Computed values

Crystal & Space group & Case & Theory & Remark & Volume [Å³ per atom] & measured \\
\hline
CoNi3 & P63/mmc, hexagonal & biaxially strained by -2.4% in the (0001) plane & EAM (force field) & - & 11 & - \\
ordered AuAlTe0.25Se1.75 & Pm, monoclinic & - & SevenNet-l3i5 (machine-learned potential) & - & 28 & - \\
Fe2Co3 & P3m1 & -2% uniaxial strain along [0001] & r2SCAN & - & 11 & - \\
Cu2AgPt & P2/m, monoclinic & - & PBEsol & - & 14 & - \\
MoPbF6 & R-3m, rhombohedral & - & PBEsol & - & 14 & - \\
Nb2Se & P4/nmm & -1% biaxial strain in the (001) plane & GFN1-xTB (tight binding) & doubtful: it relaxed to a cell whose proportions differ from the given one's by over 8% & 17 & unstrained Nb2Se (C2/m): volume = 18.51 Å³/atom (diffraction) \\
GaIn5Sb6 & C222, orthorhombic & biaxially strained by +2% in the (010) plane & MACE-MPA-0 (machine-learned potential) & - & 35 & - \\
silicon ditelluride (SiTe2) & I4/mcm, tetragonal & at 3 GPa & MACE-MPA-0 (machine-learned potential) & - & 25 & - \\
Fe3Pt & P2/m & - & PBEsol & - & 13 & Fe3Pt (Pm-3m): volume = 12.97 Å³/atom (diffraction) \\
In2Co3 & P-3m1, trigonal & - & r2SCAN & - & 16 & - \\
PdRuSc2 & Fm-3m, cubic & - & OFR2 & - & 17 & - \\
LaHfNO2 & Imma & at 2.5 GPa & r2SCAN & - & 14 & - \\
AuScSr2O6 & Fm-3m, cubic & at 9 GPa & r2SCAN & - & 12 & - \\
BiSbTe3 & Cc, monoclinic & - & revTPSS & - & 33 & - \\
Zn2Ag2Sr3P4 & P-3m1, trigonal & biaxially strained by +2.4% in the (10-10) plane & r2SCAN & - & 23 & - \\
GaPd2Ti2Sb & Ama2, orthorhombic & at 10 GPa & PBEsol & - & 17 & - \\
Ga2Hg2Sr & P4/nmm, tetragonal & biaxially strained by -2% in the (110) plane & r2SCAN & - & 23 & - \\
lanthanum yttriate (LaYO3) & R-3, rhombohedral & - & PET-OMat-S (machine-learned potential) & - & 16 & - \\
CuAsS & Pbcn, orthorhombic & - & r2SCAN & - & 19 & CuAsS (Pnma): volume = 19.35 Å³/atom (298 K, diffraction) \\
MoSi4C5 & R3m & -0.5% biaxial strain in the (0001) plane & MACE-MPA-0 (machine-learned potential) & - & 11 & - \\
AlIrTiCa & F-43m, cubic & - & r2SCAN & - & 17 & - \\
A15 V3Pd & Pm-3n & - & MACE-MPA-0 (machine-learned potential) & - & 14 & volume = 13.96 Å³/atom (diffraction) \\
WLi2F6 & P312, trigonal & - & r2SCAN & - & 11 & - \\
NbPdSi & Pnma & +2% uniaxial strain along [100] & PBEsol & - & 15 & - \\
ordered Ba0.75Sr0.25O & Cmmm, orthorhombic & - & MACE-MPA-0 (machine-learned potential) & - & 21 & - \\
Fe4TaHf2Ge4 & Immm, orthorhombic & - & PBEsol & - & 14 & - \\
ScYO4 & Cm, monoclinic & biaxially strained by -1% in the (001) plane & HSE06 & - & 12 & - \\
Al2CuCo & I4/mmm, tetragonal & -2% axial strain in the [110] direction & TM & - & 12 & - \\
Nb3Sb2 & R-3m, rhombohedral & - & r2SCAN+D3(BJ)-ATM & - & 21 & - \\
ordered Ba0.25Sr0.5Ca0.25Te & P2/m, monoclinic & - & PBEsol & - & 37 & - \\
FePtPdMn & I-4m2 & - & PBEsol & - & 14 & - \\
B3AlSb4 & Amm2 & - & PBEsol & - & 21 & - \\